DFT results

Crystal & Symmetry & Case & Method & Remark & Result & measured \\
\hline
monoclinic ordered Sn0.5Ge0.5 & C2/m & -0.8% biaxial strain parallel to (001) & r²SCAN & - & cell length a 14.19 Å; cell length b 4.299 Å; lattice constant c 7.550 Å; volumetric mass density 5.593 g cm⁻³; mean nearest-neighbour distance 2.554 Å; smallest first-neighbour distance of tin 2.643 Å & - \\
monoclinic tin cadmium oxide Sn2CdO3 & P21/m & with the lattice vectors of Sn2ZnO3 & vdW-DF-C09 & - & electronic density of states near the Fermi level (within about 0.4 eV) 0.169 states/eV per atom & - \\
Ga7P2As2Sb3 & R3m & - & PET-OMat-S (machine-learned potential) & - & formation energy from the elements -0.22 eV atom⁻¹ & - \\
monoclinic As2BaSb & C2/m & under an applied pressure of 2 GPa & SG4 & - & atomic volume 26.9 Å³/atom & - \\
C10H11NTe & P-1 & at 2 GPa & r²SCAN+D3(BJ) & - & cell length a 6.964 Å; cell length b 8.242 Å; lattice constant c 8.644 Å; volumetric mass density 2.135 g cm⁻³; mean nearest-neighbour distance 1.168 Å; smallest first-neighbour distance of carbon 1.070 Å & C10H11NTe (P-1): a = 7.886, b = 8.385, c = 9.336 Å (single crystal, 294 K, single-crystal X-ray diffraction, on the paper's own axes) \\
hexagonal NbMnGa intermetallic & P63/mmc & - & LDA & - & bulk modulus B0 184 GPa & - \\
hexagonal platinum disulphide & P63mc & - & LDA & - & mh* (harmonic average over directions) 2.862 m₀; Hill shear modulus 35.52 GPa; Young's modulus (Voigt–Reuss–Hill average) 90.76 GPa; elastic tensor component C11 189.7 GPa; elastic tensor component C12 79.74 GPa & - \\
orthorhombic barium tin sulfide Ba3SnS4 & Pmm2 & - & GGA-PBEsol & doubtful & ε(0) 32.4 & - \\
monoclinic lithium gallium manganese selenide Li2GaMnSe4 & P2/m & spins antiparallel between neighbouring (010) planes & LDA & - & electronic density of states near the Fermi level (within about 0.4 eV) 0.395 states/eV per atom; maximum spin magnetic moment on a single atom 3.367 μB & - \\
2H-zinc(II) sulfide & - & - & r²SCAN & - & atomic volume 19.4 Å³/atom & volume 19.81 Å³/atom (diffraction) \\
tetragonal IrMo4Al5 intermetallic & P4/mmm & - & HSEsol & - & atomic volume 14.6 Å³/atom & - \\
orthorhombic Ag5Al6 intermetallic & Immm & under an applied pressure of 1.5 GPa & GGA-PBEsol & - & atomic volume 16.5 Å³/atom & - \\
NaBeAs & P4/nmm & - & HSE & - & theoretical Eg (direct) 2.034 eV; mh* (harmonic average over directions) 0.291 m₀ & - \\
orthorhombic manganese cobalt silicide Mn2CoSi3 & Cmmm & +3% [100] uniaxial strain & GGA-PBEsol & doubtful & E_strained − E_unstrained 9.035 meV per atom & - \\
KBe2F5 & C2 & +1% uniaxial strain along [001] & r²SCAN & - & theoretical electronic band gap 8.37 eV & - \\
trigonal ordered Zr0.75Ti0.25Sb0.5As0.5 & P-3m1 & P3m1 chemical order, 5% hetero-pairs & r²SCAN & - & atomic volume 21.6 Å³/atom & - \\
DyIrAl2 & Cmcm & - & GGA-PBEsol & not the ground state & atomic volume 18.5 Å³/atom & - \\
C24H18N6 & P-1 & +1.2% biaxial strain in the (010) plane & Hartree-Fock & - & theoretical Eg (direct) 5.459 eV & - \\
orthorhombic ordered Sn0.5Ge0.5InP2 & Fmm2 & - & GGA-PBEsol & - & atomic volume 23.4 Å³/atom & - \\
orthorhombic Pt3Au7 intermetallic & Amm2 & - & r²SCAN & - & atomic volume 16.8 Å³/atom & - \\
tetragonal Ba2LiAg3Al4 intermetallic & P-4m2 & - & r²SCAN & - & reflectivity at 589 nm 65.39 %; index of refraction n for 589 nm light 1.441; extinction coefficient at 589 nm 3.271; index of refraction n for 193 nm light 0.888; extinction coefficient at 193 nm 1.650 & - \\
triclinic C18H10Cl2O2S2 & P-1 & +1.5% [100] uniaxial strain & HSE06+D3 & - & longest O bond length in the first coordination shell 1.224 Å; mean ε_trans -0.341 % & - \\
monoclinic BiCa5O2P & Cm & - & r²SCAN & - & formation energy from the elements -2.01 eV atom⁻¹ & - \\
rhombohedral indium aluminum sulfide InAlS3 & R3c & +1% biaxial strain parallel to (0001) & GGA-PBEsol & - & ε(0) 18.7 & - \\
tetragonal tantalum chromium tungsten nitride Ta4CrW3N4 & I4mm & +1.5% biaxial strain parallel to (001) & r²SCAN & - & atomic volume 12.3 Å³/atom & - \\
monoclinic tungsten molybdenum tantalum oxide WMo2TaO8 & P2/m & - & HSE & - & electronic density of states near the Fermi level (within about 0.4 eV) 0.253 states/eV per atom & - \\
tetragonal Mg2Se2TeZn & I-4m2 & strained +2.25% in shear between [100] and [001] & evGW@r²SCAN & - & theoretical Eg (direct) 3.451 eV & - \\
monoclinic BiO2Sr2Te3Y & Cm & +2.4% biaxial strain parallel to (001) & r²SCAN & - & atomic volume 29.1 Å³/atom & - \\
monoclinic calcium silver bismuth telluride Ca2AgBiTe4 & P2/m & - & PET-MAD-S 1.6 (machine-learned potential) & - & lowest optical-branch frequency at the BZ center (negative for an imaginary mode) 18.47 cm-1 & - \\
orthorhombic silver titanium selenide Ag2TiSe3 & Cmc21 & with the lattice vectors of Ag2SnSe3 & HSE & - & theoretical Eg (direct) 1.481 eV & - \\
C54 Al2Ru & - & +2% biaxial strain parallel to (001) & r²SCAN+rVV10 & - & theoretical Eg (direct) 1.288 eV & - \\
tetragonal ordered TaMo0.5W0.5Co4 & P-4m2 & - & SevenNet-0 (machine-learned potential) & - & Hill shear modulus 63.87 GPa; Young's modulus (Voigt–Reuss–Hill average) 175.3 GPa; elastic tensor component C11 322.4 GPa; elastic tensor component C12 169.3 GPa; elastic tensor component C13 196.2 GPa; elastic tensor component C33 294.2 GPa & - \\